DFT results

| crystal | symmetry | measured | theory | result |
|---|---|---|---|---|
| CaPd$_{7}$Au$_{4}$ | P$\bar{1}$ | - | DFT (r2SCAN) | electronic DOS at the Fermi energy 0.37 per eV per atom |
| K$_{2}$ScSbTe$_{4}$ | P2/m | - | r²SCAN+rVV10 | heat of formation -1.0 eV/atom |
| CaMgAg | C2/m | - | DFT (r2SCAN) | number of electrons in occupied 4d states per Ag atom 9.9; occupied Ag 4d band centre relative to E$_{F}$ -5.25 eV |
| Sr$_{2}$RuRhSi$_{2}$ | P$\bar{4}$m2 | - | DFT (r2SCAN) | Drude plasma energy ħΩ_p 2.94 eV; root mean square (RMS) electron velocity on the Fermi surface 4.57 ×10⁵ m/s; ρλ 27.1 ×10⁻¹⁶ Ω m²; minimum plasma frequency 2.85 eV; ω$_{p}$,max 3.12 eV; product of bulk resistivity and mean free path (ρ$_{0λ}$) along the optimal axis 25.3 ×10⁻¹⁶ Ω m² |
| Pu$_{2}$O(PO$_{4}$)$_{2}$ | Cmce | - | DFT (r2SCAN) | electron effective mass m$_{n}$* (density of states) 19 mₑ; N$_{C}$ (300 K) 2.1e+21 cm⁻³; energy separation to the next conduction band of the same spin 0.00 eV; separation between the spin-up and spin-down conduction band minima 1.17 eV; effective hole mass 17 mₑ; DOS effective mass m*$_{DOS}$ (holes) 7.7 mₑ |
| FrYbSe$_{2}$ | R$\bar{3}$m | - | r²SCAN+rVV10 | magnitude of the Yb spin magnetic moment with spin-orbit coupling 0.61 μ_B |
| BaPtSi3 | I4mm | - | DFT (r2SCAN) | density of states at the Fermi level with spin-orbit coupling 0.32 per eV per atom |
| PbInSe$_{2}$Br | P2$_{1}$/m | - | r²SCAN+rVV10 | shortest In–Se bond length 2.56 Å; shortest In–Br bond length 2.57 Å; shortest Pb–Se bond length 2.89 Å |
| La$_{3}$Mn$_{2}$N$_{5}$ | Immm | - | DFT (r2SCAN) | elastic tensor component C$_{11}$ 230 GPa; elastic tensor component C$_{12}$ 87.9 GPa; elastic tensor component C$_{13}$ 80.0 GPa; elastic tensor component C$_{22}$ 292 GPa; elastic tensor component C$_{23}$ 100 GPa; elastic tensor component C$_{33}$ 287 GPa |
| gadolinium oxide | R$\bar{3}$c | Gd2O3 (Ia-3): density 7630 kg/m³, or 7.63 g/cm³, bulk modulus 134 GPa (powder, equation of state); Gd2O3 (cubic, Ia-3): Poisson's ratio 0.276 (293 K); Gd2O3 (monoclinic, C2/m): shear modulus 58 GPa (polycrystal, 293 K, zero porosity, read from graph); Gd2O3 (phase not stated): Young's modulus 124 GPa (ceramic, containing about 2% Tb, sintered at 1500 C) | DFT (r2SCAN) | shear modulus of elasticity 58.4 GPa; E 154 GPa; Poisson coefficient 0.31; volumetric mass density 7.87 g/cm³; hydrostatic bulk modulus 131 GPa; elastic anisotropy (universal index) 0.26 |
| Pd2AgGa8 | C2/m | - | DFT (r2SCAN) | EFG V$_{zz}$ (Pd) -4.00 ×10²¹ V/m²; EFG asymmetry parameter η at the Pd site 0.95; Pd quadrupolar coupling magnitude 63.8 MHz; max. NQR freq. (Pd) 17.0 MHz; EFG V$_{zz}$ (Ag) -10.8 ×10²¹ V/m²; EFG asymmetry parameter η at the Ag site 0.25 |
| CsKUSe$_{4}$ | Cmcm | - | r²SCAN+rVV10 | K quadrupolar coupling magnitude 0.225 MHz; max. NQR freq. (K) 0.121 MHz |